We ran GW (G0W0@r2SCAN) on Cs₂CaCd₂Te₄ (C2/m, no. 12) and found that its calculated smallest direct gap is 2.815 eV.
When CsK₂Cl₃ (P3̄m1, no. 164) is calculated with HISS+SOC, the calculated smallest direct gap is 6.877 eV.
When Cs₂AgTaSe₄ (Fddd, no. 70) (+2% strain along the [010] axis, no transverse cell relaxation) is calculated with optPBE-vdW, the calculated smallest direct gap is 2.206 eV.
We ran r2SCAN meta-GGA on SrRuHgH₆ (R3m, no. 160) and found that its calculated smallest direct gap is 2.432 eV.
We ran HSE06 hybrid DFT on Cd₃HgS₃Se (P3m1, no. 156) and found that its calculated smallest direct gap is 1.292 eV.
When anatase-type ZrO₂ ((110) plane strained biaxially by +2.4%, remaining dimensions unchanged) is calculated with CAM-B3LYP, the calculated smallest direct gap is 8.824 eV. Measurements on unstrained ZrO2 (monoclinic, P21/c) find a smallest direct gap of 5.3 eV (electron energy loss spectroscopy).
When BaPbSe₂ (P6₃/mmc, no. 194) is calculated with DFT-LDA, the calculated smallest direct gap is 1.186 eV.
We ran HSE06+D3(BJ) on 2H-WSe₂ (+1% axial strain in the [112̄0] direction) and found that its calculated smallest direct gap is 1.884 eV. Experiment gives unstrained WSe2 (2H, P63/mmc) a smallest direct gap of 1.78 eV (single crystal, 117 K, A exciton series limit, n = 2 to 5, thickness above 200 nm, exciton absorption series).
When BaYTe2F (P4/mmm) is calculated with r2SCAN meta-GGA, the calculated smallest direct gap is 1.185 eV.
When half-Heusler TiRhBi is calculated with MS2, the calculated smallest direct gap is 1.559 eV.
When In₃GaSe₃S (Cm, no. 8) (under 4 GPa) is calculated with HSE06+D3(BJ), the calculated smallest direct gap is 1.450 eV.
We ran HSE06 hybrid DFT on HgZn₂In₂O₆ (R3m, no. 160) and found that its calculated smallest direct gap is 1.292 eV.
When α-SeO₂ (+1.5% shear, axes [110] and [001]) is calculated with GW (G0W0@r2SCAN), the calculated smallest direct gap is 5.827 eV.
We ran GGA-PBEsol on Rb₂CdZnP₂ (P6̄m2, no. 187) (remark: doubtful: the gap is so narrow that the bands may be crossed or inverted) and found that its calculated smallest direct gap is 0.119 eV.
We ran DD-r2SCANH on MgZn₄S₃Se₂ (R3m, no. 160) and found that its calculated smallest direct gap is 3.184 eV.
When GaAl₃BAs₅ (R3m, no. 160) is calculated with HSE06 hybrid DFT, the calculated smallest direct gap is 0.883 eV.